GGA-PBE predicts that LiScNiGe (space group F$\bar{4}$3m) has a formation energy of -0.63 eV per atom.
r²SCAN predicts that Rb$_6$V$_{11}$O$_{28}$ (space group P1) has a formation energy of -2.56 eV per atom.
r²SCAN+U predicts that CoFeF$_4$ (space group I4$_1$md) has a formation energy of -2.45 eV per atom.
HSE predicts that hexagonal CsMgBr3 (space group P63/mmc, no. 194) has a formation energy of -1.82 eV per atom.
GGA-PBE predicts that layered perovskite Sr$_2$RuO$_4$ (space group I4/mmm) has a formation energy of -2.09 eV per atom.
r²SCANh predicts that ordered ZnSiAs$_{0.5}$P$_{1.5}$ (space group C2) has a formation energy of -0.39 eV per atom.
GGA-PBE gives ordered Zn$_2$NI$_{0.5}$Br$_{0.5}$ (space group P2$_1$) a formation energy of -0.30 eV per atom.
HSE predicts that CaZrO$_3$ (space group R$\bar{3}$c) has a formation energy of -3.39 eV per atom. As measured, CaZrO3 (Pnma) has a formation enthalpy of -1765.2 kJ/mol (298 K).
r²SCAN+rVV10 gives Na$_3$BiZnS$_4$ (space group R3m) a formation energy of -0.97 eV per atom.
r²SCAN predicts that VCoBe$_2$ (space group I4/mmm) (without spin polarization) has a formation energy of -0.03 eV per atom.
r²SCAN gives Sr$_2$Fe$_3$O$_8$ (space group P$\bar{1}$) a formation energy of -2.06 eV per atom.
r²SCAN predicts that Ba5Mn6C2P6 (space group Cm) has a formation energy of -0.84 eV per atom.
GGA-PBEsol predicts that CePt2Si2 (space group P4/nmm) has a formation energy of -1.12 eV per atom.
r²SCAN predicts that Pd2ZrGa (space group Fm-3m) has a formation energy of -0.75 eV per atom.
r²SCAN predicts that cubic CsCdCl$_3$ has a formation energy of -1.79 eV per atom. In the lab, CsCdCl3 (6-layer polytype, P63/mmc) shows a formation enthalpy of -873 kJ/mol, or -1.81 eV/atom (powder, 298.1 K, solution calorimetry).
r²SCAN predicts that La$_4$Mg$_2$PdSi$_3$ (space group Immm) has a formation energy of -0.69 eV per atom.